First-principles data

formula & space group & system & functional & remark & result & experimental value \\
\hline
Pd3Ta & - & film, in (10-10) orientation,, ~14 Å thick ({10-10} of the parent hexagonal lattice), outermost Pd replaced by Pt & r2SCAN meta-GGA & - & near-Fermi-level density of states (DOS, window half-width ≈ 0.2 eV) 0.538 states/eV per atom & - \\
tetragonal Ag4Ti & No. 87 & (100) surface plane, 16.1 Å thick film & HSEsol & - & near-Fermi-level density of states (DOS, window half-width ≈ 0.2 eV) 0.464 states/eV per atom & - \\
orthorhombic Ag2ClF2 & No. 70 & - & r²SCAN+D3(BJ)-ATM & - & near-Fermi-level density of states (DOS, window half-width ≈ 0.2 eV) 0.614 states/eV per atom & - \\
trigonal Al3Rh2 & No. 164 & (0001) surface plane, 10.2 Å thick film & HSE06 hybrid DFT & - & near-Fermi-level density of states (DOS, window half-width ≈ 0.2 eV) 0.427 states/eV per atom & - \\
BaMg3Ga2 & C2/m & (100) surface, 7.7 Å film & DFT (PBEsol) & - & near-Fermi-level density of states (DOS, window half-width ≈ 0.2 eV) 0.578 states/eV per atom & - \\
tetragonal Cr2V3 & No. 139 & - & r2SCAN meta-GGA & - & near-Fermi-level density of states (DOS, window half-width ≈ 0.2 eV) 1.164 states/eV per atom & - \\
Ca3Pt4Ga2 & C2/m & (010) surface, 6.4 Å film & r2SCAN meta-GGA & doubtful & near-Fermi-level density of states (DOS, window half-width ≈ 0.2 eV) 0.416 states/eV per atom & - \\
monoclinic Hf2S3 & No. 12 & (010) surface plane, 15.9 Å thick film & r2SCAN meta-GGA & - & near-Fermi-level density of states (DOS, window half-width ≈ 0.2 eV) 0.373 states/eV per atom & - \\
W2MoVO8 & Cmmm & (010) surface, 10.2 Å film & r2SCAN meta-GGA & doubtful & near-Fermi-level density of states (DOS, window half-width ≈ 0.2 eV) 0.230 states/eV per atom; spin polarization P close to the Fermi level -31.87 %; maximum local spin moment 1.701 μ_B & - \\
trigonal Cu2YLiP2 & No. 164 & (10-10) surface plane, 10.2 Å thick film & r2SCAN meta-GGA & - & near-Fermi-level density of states (DOS, window half-width ≈ 0.2 eV) 0.100 states/eV per atom & - \\
trigonal Al2CuNi2 & No. 156 & - & DFT (PBEsol) & - & near-Fermi-level density of states (DOS, window half-width ≈ 0.2 eV) 0.518 states/eV per atom; VRH shear modulus G 51.69 GPa; aggregate Young's modulus Y (VRH) 138.8 GPa; elastic modulus C11 224.5 GPa; elastic modulus C12 126.1 GPa; elastic modulus C13 81.81 GPa & - \\
Sr3AuIn3Ge2 & P-62m & - & r²SCAN+SOC & - & near-Fermi-level density of states (DOS, window half-width ≈ 0.2 eV) 0.216 states/eV per atom & - \\
tetragonal Al4CoY2Ge2 & No. 139 & (101) surface plane, 8.0 Å thick film & DFT-LDA & - & near-Fermi-level density of states (DOS, window half-width ≈ 0.2 eV) 0.631 states/eV per atom & - \\
monoclinic V2ZrHf2Se10 & No. 12 & nanosheet, 2 layers thick & r²SCAN+D3(BJ) & - & near-Fermi-level density of states (DOS, window half-width ≈ 0.2 eV) 0.290 states/eV per atom; maximum local spin moment 1.466 μ_B & - \\
In2Pd4La & - & film, in (101) orientation,, thickness t ≈ 9 Å (ordered-cell indices), Sn substitution at the outermost In sites & N12 & - & near-Fermi-level density of states (DOS, window half-width ≈ 0.2 eV) 0.454 states/eV per atom & - \\
ErGa & Cmcm & - & DFT (PBEsol) & - & near-Fermi-level density of states (DOS, window half-width ≈ 0.2 eV) 3.943 states/eV per atom; average Fermi velocity 0.593 10⁵ m/s; spin polarization P close to the Fermi level -82.93 %; maximum local spin moment 2.558 μ_B & ordered moment 8.7 μB (for Er, 3 K, high-resolution neutron powder diffraction) \\